Simulation summary

PET-MAD, in a cluster expansion on structures that the potential relaxed and DFT didn't gives LiIrPtAl (space group F-43m) (pair: Ir Pt) an antisite concentration at 1000 K from a cluster expansion fitted to a machine-learned potential of 50 % and a cluster-expansion ordering energy based on a machine-learned interatomic potential of -7 meV per atom.
r²SCAN gives tetragonal HgRb$_2$O$_2$ (space group I4/mmm, No. 139) a total (electronic + ionic) dielectric constant of 6.4.
r2SCAN+rVV10 gives monoclinic KB$_3$O$_5$ (potassium triborate) (space group Cm, No. 8) a total (electronic + ionic) dielectric constant of 4.3.
HSE gives rhombohedral PbSnO$_3$ (lead metastannate) (space group R$\bar{3}$, No. 148) a calculated E$_{gap}$ of 4.31 eV. In experiments on PbSnO3 (Fd-3m), the band gap is 2.8 eV (powder, UV-vis diffuse reflectance).
DD-r2SCANH with spin-orbit coupling gives monoclinic BiRbO$_2$ (space group C2/c, No. 15) a calculated E$_{gap}$ of 4.22 eV.
HSE gives monoclinic Sn$_2$HgS$_5$ (space group P2$_1$/m, No. 11) a calculated E$_g$^dir of 0.97 eV.
r2SCAN+rVV10 gives trigonal Pb$_2$GeBr$_6$ (space group P31m, No. 157) a calculated E$_g$^dir of 2.65 eV.
r²SCAN predicts that orthorhombic InPd$_3$Li$_3$Ge$_5$ (space group Pbam, No. 55) has a total magnetic moment per atom of 0.00 Bohr magnetons per atom.
r²SCAN gives monoclinic CaAlSiN$_3$ (CASN) (space group Cm, No. 8) a total magnetic moment per atom of 0.00 Bohr magnetons per atom.
r2SCAN+rVV10 gives K5Au2AsO4 (space group P-42m) a mean atomic volume of 22.9 A^3/atom.
r²SCAN gives hexagonal AlHgO$_2$ (space group P6$_3$/mmc, No. 194) (remark: the magnetic order is undecided) a total magnetic moment per atom of 0.06 Bohr magnetons per atom.
GGA-PBEsol predicts that cubic Ir$_2$MgSi (space group Fm$\bar{3}$m, No. 225) has a mean atomic volume of 13.3 A^3/atom.